## CsGaS2-mC16
r2SCAN results
volume per atom: 31.6 Å^3/atom
observed: volume 30.83 Å³/atom (diffraction)

## Ca(O2)2 [#140]
r²SCAN+U+rVV10 results
volume per atom: 12.1 Å^3/atom

## BaAgTeF [#129]
Boltzmann equation in r²SCAN+rVV10 results
⟨Γ/ω⟩ (phonon BTE, r2SCAN, 300 K): 14.92 %

## FeTiSbO6 [#102], temperature: 300, mass of: Sb, mass: 180.9
Boltzmann equation in r²SCAN+U, with Sb's mass set to 180.9 results
remark: without scattering by spins
lattice thermal conductivity along the b axis at 300 K (BTE, r2SCAN+U) with the atomic mass of one element modified: 12.43 W/m-K
κph ∥ c (300 K, phonon BTE, r2SCAN+U, mass of one atomic species changed): 13.30 W/m-K